First-principles data

demicheleite-(Cl) (bismuth thiochloride) by r²SCANh => unit cell dimension a 7.798 angstrom, b-axis lattice constant 3.993 angstrom, unit-cell parameter c 10.468 angstrom [measured: a = 7.751, b = 3.995, c = 9.992 Å (diffraction, on the paper's own axes)]
BaHgS2 in Pmc21, No. 26 by DFT (r2SCAN) => unit cell dimension a 4.265 angstrom, b-axis lattice constant 14.508 angstrom, unit-cell parameter c 7.418 angstrom [measured: a = 4.217, b = 14.409, c = 7.335 Å (296 K, diffraction, on the paper's own axes)]